compound	space group	system	functional	formation energy [eV/atom]	measured
tetragonal AgInS2	-	-	r²SCANh	-0.61	-
B2 Ho1 Os2	Fddd	-	PBE	-0.46	-
CuCl2	Pbca	-	r2SCAN	-0.72	CuCl2 (C2/m): formation enthalpy -220.1 kJ/mol (298 K)
F6 Mo1 Rb2	I4/mmm	-	PBE	-2.68	-
RhSCl	P-3m1	-	r²SCAN+rVV10	-0.80	-
Cu2 Na1 O4 Rb1	P21/m	-	r²SCAN+rVV10	-1.15	-
B2 RuSi	-	-	r2SCAN	-0.65	RuSi (phase not stated): formation enthalpy -84.5 kJ/mol, or -0.438 eV/atom (298 K)
Br6 Mg2 Zr1	P21/m	-	r²SCAN+rVV10	-1.63	-
Ge1 Ir1 Lu1	P-62m	-	r2SCAN	-1.00	-
Cl6 K2 Nb1	P21/c	-	r2SCAN	-1.91	Cl6 K2 Nb1 (Fm-3m): formation enthalpy -1594 kJ/mol
F5 Po1 Rb1	I4mm	-	r2SCAN	-2.48	-
KPt2B2	Fddd	-	PBE	-0.20	-
Hf3 Nb6 Se1	Cmcm	-	r²SCAN+rVV10	-0.21	-
Ge1 Sb1 Sm1	Cmcm	-	r2SCAN	-0.85	-
Li4GdCd4	I4/mmm	-	r2SCAN	-0.24	-
Co4 Ir1 Rh1 Ta2	P4/mmm	-	r2SCAN	-0.28	-
Li1 Nb1 O6 Y2	P21/c	-	r2SCAN	-3.34	-
Ge1 Ir1	C2/m	spin polarisation off	r2SCAN	-0.28	Ge1 Ir1 (Pnma): formation enthalpy -0.3431 eV/atom (direct synthesis calorimetry)
S1 Ti1	P63/mmc	-	r2SCAN	-1.59	formation enthalpy -271.96 kJ/mol, or -1.4093 eV/atom (NiAs type, 298 K)
RbF	Pm-3m	-	r²SCAN+rVV10	-2.89	RbF (Fm-3m): formation enthalpy -549.2 kJ/mol (298 K, thermochemical table)
Cu2ThSe4	Cccm	-	r²SCAN+rVV10	-0.86	-
Fe2 Mn4 O7 Zn1	P-1	-	r²SCAN+U	-1.76	-
3R-NbS2	R3m	-	r2SCAN	-1.21	NbS2 (phase not stated): formation enthalpy -356 kJ/mol (298.15 K)
Ca1 Nb3 O6	P-62m	-	r2SCAN	-2.83	-
Ba1 Co2 O6 Sr1	P4/mmm	-	r2SCAN	-1.90	-
W1 Zn3	Pm-3m	-	r2SCAN	0.11	-
Cd1 Cu2 Sn1 Te4	I-42m	-	r2SCAN	-0.27	-
Al2 C1 Fe3 Mn3	R3m	-	r2SCAN	-0.11	-
Li4 O4 Sn1	P-43m	-	r²SCANh	-1.96	-
Na3Cr4O8	R3m	-	PBE	-1.86	-
Br2 Ge1 H2	P1	-	r²SCAN+D4	-0.31	-
F12 Mn2 Pd2 Rb3	Cm	-	r²SCAN+U	-2.51	-